Simulation summary

| compound | space group | case | measured | theory | remark | result |
|---|---|---|---|---|---|---|
| ordered Mg$_{0.5}$Zn$_{0.5}$O | R-3m, no. 166 | -1.6% in-plane biaxial strain, (0001)-oriented (pseudocubic {111}) | Mg0.5Zn0.5O (alloy, P63mc): band gap = 4.5 eV (film) | r²SCANh | - | calculated widest DOS gap near the Fermi level E$_F$ 4.110 eV; calculated HOMO-LUMO gap 4.110 eV |
| MgGeN$_2$ | P3m1, no. 156 | (11-20) surface, 4.8 Å slab | MgGeN2 (Pna21): band gap = 4.28 eV (film, optical transmittance) | revPBE+D3(BJ) | - | calculated band gap E$_g$ 0.95 eV |
| Hf2NbCN2 | P3m1 | neutral C interstitial, 24-atom cell | - | DFT-r2SCAN | - | maximum change in position of a host atom 0.221 Å |
| β-Ge$_3$N$_4$ | - | (0001) surface, 6.2 Å slab | - | HSE06@PBE | - | IP 7.02 eV |
| alpha-ReCsO$_4$ | - | - | ReCsO4 (Pnma): formation enthalpy = -1076 kJ/mol (298 K) | DFT (LDA) | doubtful: it includes the strain energy of another functional's geometry | ΔH$_f$ -2.04 eV/atom |
| Ni$_6$As$_2$P | P-6, no. 174 | - | - | MACE-MPA-0 (machine-learned potential) | - | polycrystalline transverse sound velocity 1.692 km s⁻¹; Θ$_D$ (elastic) 248.9 K |
| BaSrTi2O6 | P4mm | neutral O vacancy (site 1 of 4), 30-atom cell, from the pure elements | - | DFT-PBEsol | - | E$_f$ 5.34 eV |
| cubic SrF$_2$ | - | (111) surface, 13.3 Å slab | - | DFT-HSE06 | - | EA 1.05 eV |
| 2H-LiNbS2 | P63/mmc | (11-20) surface, 6.7 Å film | - | DFT-PBE | doubtful: it includes the strain energy of another functional's geometry | surface energy σ 1.48 J/m2 |
| WTaGeSi$_3$ | Amm2, no. 38 | (010) surface, 9.2 Å slab | - | optB86b-vdW | doubtful: it includes the strain energy of another functional's geometry | surface energy σ 2.33 J/m2 |
| LiCaAs | P-62m, no. 189 | (10-10) surface, 18.6 Å slab | - | DFT-r2SCAN | - | EA 1.83 eV |
| ordered Sn$_{0.5}$Si$_{0.5}$O$_2$ | Pmn2$_1$, no. 31 | (100) surface, 6.0 Å slab | - | rigid-ion Morse (force field) | - | surface energy σ 1.41 J/m2 |
| Ga$_8$TeSe$_3$S$_4$ | - | 2D form | - | vdW-DF | doubtful: it includes the strain energy of another functional's geometry | ΔH$_f$ -0.53 eV/atom |
| ordered Zr$_{0.5}$Ti$_{0.5}$N | P-6m2, no. 187 | (11-20) surface, 6.1 Å slab | - | DFT-PBEsol | - | vacuum work function 3.60 eV |
| 2H-SiC | P6$_3$mc, no. 186 | (10-10) surface, 10.7 Å thick hydrogen-passivated film | bulk SiC (cubic, F-43m): smallest direct gap = 6.0 eV (300 K) | HSE06@PBE | - | calculated minimum direct energy gap 4.036 eV |
| GaAlO3 | R-3 | N substituting for O, 16.7% N | GaAlO3 (alloy, R-3c): band gap = 6.45 eV (film, XPS energy-loss onset) | PBE0@PBE | doubtful | calculated widest DOS gap near the Fermi level E$_F$ 2.664 eV |
| ordered Hf$_{0.8}$Zr$_{0.2}$Se$_2$ | C2/m, no. 12 | - | - | DFT-r2SCAN | doubtful: it includes the strain energy of another functional's geometry | ΔH$_f$ -1.56 eV/atom |
| spinel In$_2$CdO$_4$ | - | neutral In-on-Cd antisite defect (In$_{\mathrm{Cd}}$), 28-atom cell, μ$_i$ = μ$_i$(pure element) | - | DFT-PBE | - | E$_f$ -0.44 eV |
| MnP-type PtGe | Pnma | - | formation enthalpy = -91 kJ/mol (by direct synthesis calorimetry) | DFT (LDA) | doubtful: it includes the strain energy of another functional's geometry | ΔH$_f$ -0.43 eV/atom |
| 4H-CdI$_2$ | - | - | CdI2 (P3m1): volume = 35.48 Å³/atom (diffraction) | PET-OMat-S+D3(BJ) (machine-learned potential) | - | volume 35.7 Å³ per atom |
| SrEuAsI | R3m, no. 160 | - | - | DFT-HSE06 | - | max. atomic spin moment m$_s$ 6.723 Bohr magnetons |
| InS | P6$_3$/mmc, no. 194 | - | InS (orthorhombic, Pnnm): band gap = 1.9 eV | DFT-HSE06 | - | calculated band gap E$_g$ 1.69 eV |
| PbSnSi$_3$Ge$_5$ | Cm, no. 8 | - | - | PET-OMat-S (machine-learned potential) | - | ΔH$_f$ 0.12 eV/atom |
| SiGe | Cm | Bi substituting for Ge (site 2 of 7), 1 in 21 | - | DFT-PBE | - | cell parameter a 6.922 Å; lattice parameter b 3.984 Å; cell length c 22.94 Å; average distance from the dopant site to its 4 nearest neighbors 2.703 Å; volumetric strain based on volume per atom 1.758 % |
| CoFeB | Fmmm, no. 69 | (110) surface, 5.3 Å slab | - | DFT-PBEsol | - | surface energy σ 3.07 J/m2 |
| Nb$_5$TaZr$_2$N$_5$ | Pmm2, no. 25 | - | - | DFT-PBEsol | - | electronic DOS in a window of about ±0.4 eV centered on the Fermi energy 0.564 states/eV per atom |
| In$_3$PAsSb | Cm, no. 8 | (010) surface, 6.5 Å slab | - | DFT (LDA) | doubtful: it includes the strain energy of another functional's geometry | surface energy σ 0.65 J/m2 |
| InAl2SbAs2 | Imm2 | (100) surface, 8.4 Å film | - | DFT (LDA) | - | IP 5.05 eV |
| BaSrTa₂N₂O₄ | I4̄2m, #121 | - | - | DFT-PBE | - | volume 13.7 Å³ per atom |
| ordered Hf$_{0.5}$Ti$_{1.5}$N | Amm2, no. 38 | Ti-site Sn (Sn$_{\mathrm{Ti}}$) (site 2 of 2), x_Sn = 16.7% | - | DFT-r2SCAN | - | electronic DOS in a window of about ±0.4 eV centered on the Fermi energy 0.492 states/eV per atom |
| NbTaCN | R3m, no. 160 | neutral C vacancy (V$_{\mathrm{C}}$), supercell of 28 atoms | - | DFT-PBEsol | - | electronic DOS in a window of about ±0.4 eV centered on the Fermi energy 0.345 states/eV per atom |
| Na8Tl2Cl7FBr2 | Pm | - | - | DFT-PBEsol | - | volume 23.5 Å³ per atom |